DFT results

Compound  Symmetry  Case  measured  Theory  Remark  Result
BiSbTe3  R3m  sheet, 3 layers  -  r2SCAN+D4  doubtful  electron affinity χ 4.40 eV
(11-20) CuInSSe surface  R3m, #160  film thickness 8.0 Å  -  DFT (PBE)  -  surface energy 0.27 J/m^2
Sb2Se2Te  R3m  sheet, 3 layers  -  DFT (LDA)  doubtful  ionization potential 5.52 eV
YAlO$_{3}$  R-3c, #167  N at the O position, doped with 16.7% nitrogen  -  DFT (r2SCAN)  -  lattice constant a 5.299 angstrom; c 12.59 angstrom; mean dopant-site bond length (CN = 2) 1.926 angstrom; atomic volume change ΔΩ/Ω$_{0}$ 1.875 %
GeSi$_{2}$C$_{2}$Sn  P3m1, #156  -  -  DFT (r2SCAN)  -  formation energy 0.45 eV per atom
(110) TaAs surface  I4$_{1}$md, #109  film thickness 3.6 Å  -  hybrid DFT (HSE06)  doubtful  work function φ 4.37 eV
(100) HfZrO$_{4}$ surface  I-4m2, #119  film thickness 8.0 Å  -  DFT (PBEsol)  -  surface energy 1.02 J/m^2
MoSeS  -  nanosheet  -  DFT (PBE)  -  average nearest-neighbor distance ⟨d$_{NN}$⟩ 2.453 angstrom; height difference Δz between the highest and lowest atoms 3.448 angstrom; lattice constant a 5.625 angstrom; mean interatomic distance between sulfur and its 3 nearest neighbouring atoms 2.410 angstrom; mean interatomic distance between selenium and its 3 nearest neighbouring atoms 2.546 angstrom
TiNb2TaC4  P2/m  neutral Ta vacancy, 32-atom cell  -  r2SCAN+D3(BJ)-ATM+SOC  -  D(E) averaged from about 0.4 eV below to about 0.4 eV above E$_{F}$ 0.264 states/eV per atom
La$_{3}$In$_{4}$Cl  I4/mcm, #140  -  -  DFT (PBE)  -  D(E) averaged from about 0.4 eV below to about 0.4 eV above E$_{F}$ 0.457 states/eV per atom
(110) beta-Y$_{2}$Si$_{2}$O$_{7}$ surface  -  film thickness 16.1 Å  -  DFT (PBEsol)  -  surface energy 1.04 J/m^2
(110) rock-salt MgO surface  -  film thickness 12.0 Å  bulk MgO (Fm-3m): band gap = 7.6 eV  PBE0@PBE  -  theoretical band gap 4.37 eV
(11-20) W$_{2}$Ag surface  P-3m1, #164  film thickness 4.6 Å  -  DFT (LDA)  -  work function φ 4.98 eV
sillimanite (Al$_{2}$SiO$_{5}$)  -  -  band gap = 9.1 eV (single crystal, XPS valence edge plus core-level electron energy loss onset)  DFT (PBE)  -  theoretical largest spacing between adjacent energy levels near the Fermi level 4.945 eV; theoretical HOMO-LUMO gap 4.945 eV
InSb  -  (100) film, about 8 Å thick, with P for the outermost Sb  -  DFT (PBE)  -  D(E) averaged from about 0.2 eV below to about 0.2 eV above E$_{F}$ 0.639 states/eV per atom
(110) MnFeNi surface  Pmmm, #47  film thickness 8.0 Å  -  DFT (PBEsol)  doubtful  average nearest-neighbor distance ⟨d$_{NN}$⟩ 2.370 angstrom; slab thickness d between the centres of the outermost atoms 5.996 angstrom; shortest interatomic distance d$_{min}$ 2.300 angstrom